fluorite-type Cl2Sr [#225], -1% (001) biaxial strain; PBEsol; total (electronic + ionic) dielectric constant 7.5; vs experiment: unstrained Cl2Sr (Fm-3m): static permittivity = 9.19 (298 K)
orthorhombic BrSSb [#62], +0.75% (001) biaxial strain; PBE+D3(BJ); total (electronic + ionic) dielectric constant 54.1
W3MoS8 [P-6m2]; PBE+D3(BJ); total (electronic + ionic) dielectric constant 12.0
Mg2ZnO3 [P-3m1]; PBEsol; total (electronic + ionic) dielectric constant 13.8
tetragonal BaO4SrTi [#107]; PBEsol; total (electronic + ionic) dielectric constant 168.6
perovskite KMgF3 [Pm-3m], +3% biaxial strain in the (001) plane, other dimensions held; PBEsol; total (electronic + ionic) dielectric constant 8.6; vs experiment: unstrained KMgF3 (Pm-3m): static permittivity = 5.98
cubic F6Rb2Si [#225], uniaxial strain ∥ [001]: +0.5%; r²SCAN; total (electronic + ionic) dielectric constant 4.7
cubic ordered Ba0.75Sr0.25Te [#221], uniaxial strain ∥ [110]: +2%; PBEsol; total (electronic + ionic) dielectric constant 13.4
layered CoLiO2, +3% (0001) biaxial strain; r²SCAN; total (electronic + ionic) dielectric constant 15.0
orthorhombic S2Si, +0.8% (001) biaxial strain; r²SCAN+D4; total (electronic + ionic) dielectric constant 4.9
cubic AlP, uniaxial strain ∥ [110]: -3%; PBEsol; total (electronic + ionic) dielectric constant 10.4; vs experiment: unstrained AlP (zincblende, F-43m): static permittivity = 9.8
cubic ordered In0.75Al0.25P [#215], -2.4% (001) biaxial strain; r²SCAN; total (electronic + ionic) dielectric constant 11.5
tetragonal GeO4Ti [#113]; PBEsol; total (electronic + ionic) dielectric constant 142.2
tetragonal SSe2TeZn4 [#111]; PBEsol (remark: doubtful); total (electronic + ionic) dielectric constant 10.7
BP [F-43m], on the lattice of BAs; LDA; total (electronic + ionic) dielectric constant 9.4; vs experiment: unstrained BP (F-43m): static permittivity = 11
wurtzite GaN [P63mc]; PBEsol; total (electronic + ionic) dielectric constant 10.4; vs experiment: static permittivity = 9 (300 K)